Calculated properties

[rev-vdW-DF2] monoclinic Sb3GaSeS3Te2 (Cm, monoclinic), free-standing 2D crystal, 2L (remark: doubtful: the gap is so narrow that the bands may be crossed or inverted): theoretical Eg = 0.0 eV
[HSE06] half-Heusler ScAuSn, (110) face, 11.3 Å thin film: theoretical Eg = 0.0 eV
[HSE06@PBE] monoclinic sodium hydroxide: theoretical Eg = 4.8 eV
[HSE06@PBE] cubic carbon (C) (Fd-3m, cubic), (111) face, H-passivated thin film, t = 12.3 Å: theoretical Eg = 3.4 eV [lab value: C (diamond, Fd-3m): band gap = 5.45 eV (undoped)]
[PBE0] orthorhombic GaAl3PAs3 (Amm2, orthorhombic): theoretical Eg = 2.7 eV
[HSE06] trigonal CsRbTiF6 (P3m1, trigonal), (11-20) face, 12.1 Å thin film: theoretical Eg = 6.6 eV
[r2SCAN] NiAgCu2 (I-4m2), (100) surface, 7.4 Å film: theoretical Eg = 0.0 eV
[LDA] monoclinic GaB3N3As (Cm, monoclinic), free-standing 2D crystal, 1L: theoretical Eg = 0.3 eV
[PBE] trigonal ordered Ta0.5Nb0.5N (P-3m1, trigonal), (10-10) face, 5.1 Å thin film: theoretical Eg = 0.0 eV
[PBE] wurtzite GaSb (P63mc), (10-10) surface, 15.2 Å film: theoretical Eg = 0.4 eV [lab value: GaSb (P63mc): band gap = 0.84 eV (nanostructure, monochromated valence EELS onset)]
[PBEsol] ZrTiSi2, (100) film, about 7 Å thick (on the ordered crystal's own axes), with Co for the outermost Ti: theoretical Eg = 0.0 eV
[HSEsol] rhombohedral ordered In0.5Al0.5N (R-3m, rhombohedral): theoretical Eg = 3.1 eV [lab value: In0.5Al0.5N (alloy, wurtzite, P63mc): optical gap = 2.56 eV (film, sputtered on sapphire, degenerate n-type 10^20-10^21 cm-3, Burstein-Moss shifted)]
[PBE] Fe2O3 (R-3c), (0001) surface, 4.4 Å film (remark: doubtful): theoretical Eg = 0.0 eV [lab value: bulk Fe2O3 (α, R-3c): band gap = 2.2 eV (pure)]
[optB86b-vdW] rhombohedral ordered Ti0.25Zr0.75S2 (R-3m, rhombohedral): theoretical Eg = 0.0 eV
[PBE] orthorhombic tridymite (SiO2) (C2221), (110) surface, 8.8 Å film: theoretical Eg = 2.7 eV [lab value: bulk SiO2 (amorphous): band gap = 8.9 eV (approximate)]
[optB86b-vdW] rhombohedral WSSe (R3m, rhombohedral), free-standing 2D crystal, 2L: theoretical Eg = 1.1 eV [lab value: WSSe (R3m): optical gap = 1.84 eV (film, 1 layer, photoluminescence band centre)]
[r2SCAN] tetragonal Nb3MoCN2 (I4mm, tetragonal): theoretical Eg = 0.0 eV
[HSE06@PBE] cubic LiGaC (F-43m, cubic): theoretical Eg = 1.7 eV
[PBEsol] ilmenite-type lithium tantalate: theoretical Eg = 4.4 eV [lab value: LiTaO3 (R3c): band gap = 4.7 eV]
[PBE+D3(BJ)] Ga2TeSe, sheet: theoretical Eg = 1.2 eV
[PBEsol] Be (P63/mmc): theoretical Eg = 0.0 eV [lab value: band gap = 0 eV (a metal, no gap)]
[PBEsol] wurtzite aluminum arsenide (P63mc, hexagonal): theoretical Eg = 1.6 eV [lab value: AlAs (F-43m): band gap = 2.16 eV (298 K)]
[HSE03] rhombohedral ScSbSeTe2 (R3m, rhombohedral): theoretical Eg = 1.3 eV
[HSEsol] Al6Te3Se2S, free-standing 2D crystal: theoretical Eg = 2.1 eV